{"compound": "Ca2O", "space_group": "R-3m, no. 166", "system": "same cell size and shape as Ca2N", "method": "PBE+D3(BJ)", "calculated energy gap [eV]": 0.00}
{"compound": "CsBe2BO3F2", "space_group": "R32", "experiment": "optical gap = 8.23 eV (UV absorption edge)", "method": "AM05", "calculated energy gap [eV]": 6.28}
{"compound": "TiCo", "space_group": "Pm-3m, no. 221", "experiment": "band gap = 0 eV (a metal, no gap)", "method": "rSCAN", "remark": "not the ground state", "calculated energy gap [eV]": 0.00}
{"compound": "MnVO3", "space_group": "R-3, no. 148", "system": "P = 6 GPa", "method": "PBEsol", "calculated energy gap [eV]": 0.00}
{"compound": "GeSi3O8", "space_group": "C2/m, no. 12", "method": "HSE06@PBE", "calculated energy gap [eV]": 5.76}
{"compound": "PtSe2", "space_group": "P-3m1, no. 164", "system": "same cell size and shape as HfSe2", "experiment": "PtSe2 (1T, P-3m1): band gap = 0.62 eV (film, bilayer, scanning tunneling spectroscopy)", "method": "PBE+D3(BJ)", "calculated energy gap [eV]": 0.58}
{"compound": "CdAlS2Cl", "space_group": "P2/m", "system": "at 4.5 GPa", "method": "HSE06@PBE", "calculated energy gap [eV]": 2.44}
{"compound": "TiO2", "space_group": "P42/nmc", "experiment": "TiO2 (anatase, I41/amd): band gap = 3.28 eV (commercial powder, 9 m2/g)", "method": "HSE06", "calculated energy gap [eV]": 3.91}